DFT results

We ran DFT-PBE on MgMnS2 [C2/m] (+1.5% shear strain between [001] and [010]) and found that its directional harmonic mean hole mass ⟨1/m_h*⟩⁻¹ is 0.893 m_0, its largest atomic spin magnetic moment is 4.180 Bohr magnetons, its energy relative to the unstrained structure is 11.01 meV per atom and its shear stress component is 0.366 GPa.
When LaYbAl2O6 [P-3m1] (P = 10 GPa) is calculated with DFT-PBEsol (remark: 4f levels left out), the directional harmonic mean hole mass ⟨1/m_h*⟩⁻¹ is 1.666 m_0.
When BaSrTi2O6 [Fm-3m] (ε_biax = +0.5% in the (001) plane) is calculated with DFT (r2SCAN) (remark: doubtful), the directional harmonic mean hole mass ⟨1/m_h*⟩⁻¹ is 1.187 m_0.
We ran DFT-PBE on AgPO3 [R3m] and found that its directional harmonic mean hole mass ⟨1/m_h*⟩⁻¹ is 3.047 m_0.
When ZrO2 [Pca2_1] is calculated with DFT-PBEsol, the directional harmonic mean hole mass ⟨1/m_h*⟩⁻¹ is 1.921 m_0.
We ran DFT-PBE on HfGeSi2O8 [Pm] and found that its directional harmonic mean hole mass ⟨1/m_h*⟩⁻¹ is 1.641 m_0.
When cuprite Cu2O is calculated with DFT-PBEsol, the directional harmonic mean hole mass ⟨1/m_h*⟩⁻¹ is 0.326 m_0, the G_Hill is 5.58 GPa, the polycrystalline Young's modulus (Hill) is 16.50 GPa, the c11 is 142.6 GPa and the c12 is 125.1 GPa. When Cu2O (Pn-3m) is measured, the hole mass is 0.58 m_e (cyclotron resonance), the shear modulus is 10.3 GPa (Cu2O type, 293 K, Hill average from single-crystal elastic constants, ultrasonic pulse), the Young's modulus is 30.12 GPa, the C11 is 121 GPa and the C12 is 105 GPa.
We ran DFT (r2SCAN) on In2GaYN4 [Pm] (under uniaxial strain of -1% in the [001] direction) and found that its directional harmonic mean hole mass ⟨1/m_h*⟩⁻¹ is 1.996 m_0, its energy relative to the unstrained structure is 0.726 meV per atom and its σ_uniaxial (tensile > 0) is -1.482 GPa.
We ran DFT-PBE on SrCaSn2O6 [Fm-3m] (P = 7.5 GPa) (remark: doubtful) and found that its directional harmonic mean hole mass ⟨1/m_h*⟩⁻¹ is 0.986 m_0.
When Sc2InGaO6 [R3] (ε_biax = +1% in the (0001) plane) is calculated with PW91 (remark: doubtful), the directional harmonic mean hole mass ⟨1/m_h*⟩⁻¹ is 2.671 m_0.
We ran DFT-PBE on RuFe3C4 [R3] (remark: doubtful: the gap is so narrow that the bands may be inverted) and found that its directional harmonic mean hole mass ⟨1/m_h*⟩⁻¹ is 1.549 m_0.
When ZrHfO4 [P-4m2] (on the lattice of ZrTiO4) is calculated with WC (remark: doubtful), the directional harmonic mean hole mass ⟨1/m_h*⟩⁻¹ is 1.191 m_0.
When Sc2InAl2N5 [I4/mmm] (+1% uniaxial strain along [001]) is calculated with DFT-PBEsol (remark: doubtful), the directional harmonic mean hole mass ⟨1/m_h*⟩⁻¹ is 0.321 m_0.
We ran DFT (LDA) on MgZn4O5 [Cm] ((100) plane strained biaxially by -3.6%, remaining dimensions unchanged) and found that its directional harmonic mean hole mass ⟨1/m_h*⟩⁻¹ is 0.590 m_0.
We ran DFT (r2SCAN) on B1 AlN (P = 6 GPa) and found that its directional harmonic mean hole mass ⟨1/m_h*⟩⁻¹ is 0.581 m_0.
We ran DFT-PBEsol on NaInF4 [R-3m] (remark: doubtful) and found that its directional harmonic mean hole mass ⟨1/m_h*⟩⁻¹ is 5.448 m_0.
We ran RPBE on Ag5Ti2F13 [C2/m] ((001) plane strained biaxially by +1.5%, remaining dimensions unchanged) (remark: doubtful) and found that its directional harmonic mean hole mass ⟨1/m_h*⟩⁻¹ is 4.088 m_0.
We ran DFT-PBE on α-Al2O3 (ε_biax = -2.4% in the (0001) plane) and found that its directional harmonic mean hole mass ⟨1/m_h*⟩⁻¹ is 1.232 m_0, its energy relative to the unstrained structure is 18.64 meV per atom and its half-trace of the in-plane stress tensor (compression negative) is -14.33 GPa.
We ran mBJ on Cd2ZnTe3 [Cm] (under uniaxial strain of -1% in the [001] direction) and found that its directional harmonic mean hole mass ⟨1/m_h*⟩⁻¹ is 0.323 m_0.
When NaAgCl2 [P4/mmm] is calculated with DFT-PBEsol, the directional harmonic mean hole mass ⟨1/m_h*⟩⁻¹ is 0.649 m_0, the G_Hill is 12.98 GPa, the polycrystalline Young's modulus (Hill) is 35.20 GPa, the c11 is 56.44 GPa and the c12 is 38.43 GPa.
We ran DFT-PBE on MgGeSb2 [Pna2_1] ((001) plane strained biaxially by +1%, remaining dimensions unchanged) and found that its directional harmonic mean hole mass ⟨1/m_h*⟩⁻¹ is 0.085 m_0.
We ran DFT-PBE on GeSc2SeTe3 [Imm2] (+3% biaxial strain in the (100) plane) and found that its directional harmonic mean hole mass ⟨1/m_h*⟩⁻¹ is 0.297 m_0, its energy relative to the unstrained structure is 14.64 meV per atom and its half-trace of the in-plane stress tensor (compression negative) is 2.485 GPa.
We ran mBJ on BaAl2HfO6 [I-42m] and found that its directional harmonic mean hole mass ⟨1/m_h*⟩⁻¹ is 1.240 m_0.
When beta-tridymite SiO2 [P63/mmc] (+1.2% uniaxial strain along [11-20]) is calculated with LAK (remark: doubtful), the directional harmonic mean hole mass ⟨1/m_h*⟩⁻¹ is 1.669 m_0.